Calculations on Fe<sub>2</sub>PtNi (P4/mmm) with RPBE yield a magnetic moment of 1.7 μB per atom.

With GGA-PBEsol, we obtain for EuGe2-type calcium disilicide (P-3m1) (-2.25% biaxial strain in the (11-20) plane) a lowest optical phonon at the zone centre (negative if imaginary) of 188.5 cm⁻¹.

Calculations on W<sub>4</sub>S<sub>5</sub>Se<sub>3</sub> (P3m1) (-2% biaxial strain in the (0001) plane) with GFN1-xTB (tight binding) yield an energy relative to the unstrained cell of 10.37 meV/atom and a mean in-plane stress, positive in tension of -4.866 GPa.

Calculations on Mn<sub>2</sub>PtPdNi<sub>4</sub> (Pmmm) with GGA-PBEsol yield a density of 11.13 g/cm³, a mean distance to the nearest neighbour of 2.567 Å, a lattice constant a of 3.625 Å, a lattice constant b of 3.653 Å, a lattice constant c of 7.279 Å and a mean distance from the Mn site to its 12 nearest neighbours of 2.573 Å.

With PET-OMat-S (machine-learned potential), we obtain for WTiV<sub>2</sub>O<sub>8</sub> (P2/m) (at 2 GPa) a volume of 11 Å³ per atom.

With r2SCAN meta-GGA, we obtain for beta-tin silicon (+2.4% uniaxial strain along [110], other dimensions held) a lowest optical phonon at the zone centre (negative if imaginary) of 127.1 cm⁻¹.

Calculations on layered hexagonal AlN (P63/mmc) (started as P63/mmc) with HSE06@PBE yield a calculated smallest direct gap of 4.518 eV. In the lab, AlN (F-43m) shows a smallest direct gap of 5.93 eV (film, spectroscopic ellipsometry).

Calculations on InGa<sub>2</sub>AlO<sub>6</sub> (Cm) with PBEsol+D3(BJ) yield a hole mass (harmonic mean over directions) of 2.815 m_e.

With GGA-PBE, we obtain for ScInN<sub>2</sub> (R-3m) a lattice constant a of 3.283 Å, a lattice constant c of 15.75 Å, a density of 6.366 g/cm³, a mean distance to the nearest neighbour of 2.286 Å, a shortest distance from In to its first shell of neighbours of 2.347 Å and a longest distance from In to its first shell of neighbours of 2.347 Å.

Calculations on SiGeO<sub>2</sub>S<sub>2</sub> (Cmmm) with MACE-MPA-0 (machine-learned potential) (remark: without LO-TO splitting) yield a highest zone-center phonon of 751 cm⁻¹.

Calculations on L10 NiFe with GGA-PBE yield a volume of 11 Å³ per atom. Experimentally, it has a volume of 11.49 Å³/atom (diffraction).

Calculations on Sr<sub>2</sub>ZrHfO<sub>6</sub> (P4/mbm) with MACE-MPA-0+D3(BJ) (machine-learned potential) yield a highest zone-centre vibration of the computed cell of 793.9 cm⁻¹ and an energy relative to the I4/m order of 0.176 meV/atom.

Calculations on CaSrF<sub>4</sub> (R-3m) with optB88-vdW yield a formation energy of -4.4 eV per atom.

Calculations on CsYAg<sub>8</sub> (C2/m) with r2SCAN meta-GGA (remark: doubtful: it includes the strain energy of another functional's geometry) yield a formation energy of 0.1 eV per atom.

Calculations on EuPt2S3 (P41212) with PBE+U yield a formation energy of -1.2 eV per atom.

Calculations on gamma-Co<sub>2</sub>Zn<sub>11</sub> with AM05 yield a calculated band gap of 0.0 eV.

With GGA-PBEsol, we obtain for BaMn<sub>2</sub>Sb<sub>2</sub> (I4/mmm) (remark: not the ground state) a density of states within about 0.2 eV of the Fermi level of 0.878 states/eV per atom, a spin polarisation near the Fermi level of -41.48 % and a largest spin moment on one atom of 3.381 μB. When it is measured, the ordered moment is 3.83 μB (tetragonal ThCr2Si2-type, single crystal, for Mn, 6 K, single-crystal neutron diffraction).

With SCAN, we obtain for ZrTiN<sub>2</sub> (P-6m2) (+1.5% biaxial strain in the (0001) plane, other dimensions held) a density of states within about 0.2 eV of the Fermi level of 0.272 states/eV per atom, an energy relative to the unstrained cell of 10.71 meV/atom and a mean in-plane stress, positive in tension of 9.416 GPa.

With HSEsol, we obtain for Ba<sub>2</sub>ZrSnO<sub>6</sub> (Fm-3m) (on the lattice of Ba2TiSnO6) a calculated band gap of 6.4 eV. Measurements on unstrained BaZr0.5Sn0.5O3 (alloy, Pm-3m) find a band gap of 4.2 eV (UV-vis diffuse reflectance at room temperature).

With LAK, we obtain for HgCd<sub>2</sub>S<sub>2</sub>Se (P3m1) (-2.4% biaxial strain in the (0001) plane) a volume of 27 Å³ per atom.

Calculations on SnGeSiN<sub>4</sub> (Pm) (-0.5% biaxial strain in the (100) plane) with GGA-PBE yield a longest distance from Si to its first shell of neighbours of 1.832 Å and a strain normal to the (100) plane of 0.391 %.

Calculations on CdHgSe2 (P3m1) (-0.75% uniaxial strain along [1-100]) with PET-OMat-S (machine-learned potential) yield a volume of 30 Å³ per atom.

With r2SCAN meta-GGA, we obtain for BaSrZr<sub>2</sub>O<sub>6</sub> (Pmm2) (-1.5% biaxial strain in the (001) plane) an energy relative to the unstrained cell of 7.289 meV/atom and a mean in-plane stress, positive in tension of -5.301 GPa.

With MEAM (force field), we obtain for Cr3Si-type V<sub>3</sub>Pt (+3% uniaxial strain along [001], other dimensions held) an energy relative to the unstrained cell of 11.68 meV/atom and a uniaxial stress, positive in tension of 8.490 GPa.

Calculations on Cu3GeO4 (C2/m) (on the lattice of Sn3GeO4) with rev-vdW-DF2 yield a mean distance to the nearest neighbour of 1.949 Å and a mean distance from the Cu site to its 4 nearest neighbours of 1.939 Å.

Calculations on SbB<sub>5</sub>N<sub>6</sub> (R32) (on the lattice of AlB5N6) with PBE+D3(BJ) yield a mean distance to the nearest neighbour of 1.477 Å and a mean distance from the Sb site to its 3 nearest neighbours of 1.972 Å.

With HSE06@PBE, we obtain for InGa<sub>3</sub>Al<sub>2</sub>P<sub>6</sub> (Pm) (+1.5% uniaxial strain along [010], other dimensions held) a calculated band gap of 2.2 eV.

Calculations on a sheet of GeBi2Se2Te2 with HSE06 hybrid DFT (remark: doubtful: the step to a band edge, which was taken from another method's bands, may not hold here) yield an electron affinity of 4.8 eV.

With SCAN, we obtain for BAlAsSb (Pmm2) (+1.5% uniaxial strain along [010]) a density of states within about 0.2 eV of the Fermi level of 0.040 states/eV per atom.

Calculations on CaGa<sub>2</sub> (P6<sub>3</sub>/mmc) (+1% biaxial strain in the (0001) plane) with GGA-PBEsol (remark: without LO-TO splitting) yield a highest zone-center phonon of 238 cm⁻¹.

With GGA-PBE, we obtain for Mn<sub>3</sub>Fe<sub>3</sub>GaSi (R3m) (remark: doubtful) a magnetic moment of 0.5 μB per atom.

Calculations on Li<sub>2</sub>BiSbO<sub>6</sub> (R3) with GGA-PBE yield an electron effective mass of 0.47 electron masses.